Q: What does DFT-PBEsol give for TiO<sub>2</sub> (space group P6<sub>4</sub>22) (biaxial ε<sub>∥</sub> = -1%, (0001) plane) (remark: doubtful)?
A: The hole conductivity effective mass (directional harmonic mean) is 1.659 m_e.
Experiment gives unstrained TiO2 (anatase, I41/amd) a hole mass of 0.8 m_e.

Task: estimate the mBJ result for In<sub>2</sub>GaAl<sub>2</sub>P<sub>5</sub> (space group Cm) (biaxial ε<sub>∥</sub> = -3%, (001) plane) (remark: doubtful).
Answer: hole conductivity effective mass (directional harmonic mean) 0.352 m_e

Q: What does DFT (LDA) give for Si?
A: The average volume per atom is 19.7 A^3/atom.
Experimentally, it has a volume of 20.02 Å³/atom (diffraction).

Q: What does DFT-PBE give for Ag<sub>2</sub>PbO<sub>2</sub> (space group C2/c) (biaxial ε<sub>∥</sub> = -3%, (001) plane)?
A: The strain-induced change in total energy is 4.933 meV per atom and the average in-plane stress (tensile positive) is -1.298 GPa.

Q: What does DFT-PBEsol give for SnSiC<sub>2</sub> (space group P3m1) (uniaxially strained by -3% along [0001], zero transverse strain)?
A: The mean distance to the closest neighbouring atom is 1.956 angstrom, the minimum first-shell distance around Sn is 2.075 angstrom and the distance from Sn to its farthest first-shell neighbor is 2.149 angstrom.

Task: estimate the PET-MAD-S 1.6 (machine-learned potential) result for CsRbSnF6 (space group P3m1).
Answer: elastic tensor component C<sub>44</sub> 14.58 GPa, Poisson's ratio (Hill) 0.279, longitudinal sound velocity v<sub>l</sub> (polycrystalline) 3.178 km/s, v<sub>t</sub> (polycrystal) 1.759 km/s and elastic-constant Debye temperature T<sub>D</sub> 222.4 K

Task: estimate the PBEsol+D3(BJ) result for GeC (space group P3m1) (biaxial ε<sub>∥</sub> = -1.5%, (0001) plane).
Answer: effective mass of electrons 0.74 m_e

Q: What does AM05 give for TlGaSeTe (space group Fmmm)?
A: The calculated min. direct gap is 0.430 eV.

Task: estimate the PBEsol+SOC result for HgZrNSb (space group P3m1).
Answer: ⟨v<sub>F</sub>⟩ 2.604 10⁵ m/s

Q: What does DFT-PBE give for LaYGa<sub>2</sub>O<sub>6</sub> (space group P4/mmm) (remark: doubtful: it includes the strain energy of another functional's geometry)?
A: The formation energy is -2.62 eV atom⁻¹.

Task: estimate the DFT-r2SCAN result for Ge<sub>5</sub>SiN<sub>8</sub> (space group R-3m) (ε_[1-100] = -2.4%, uniaxial).
Answer: mean transverse normal strain 0.474 %

Task: estimate the PET-OMat-S (machine-learned potential) result for TiRuO4 (space group Cmmm) (-3% biaxial strain in the (100) plane).
Answer: strain-induced change in total energy 37.15 meV per atom and average in-plane stress (tensile positive) -19.62 GPa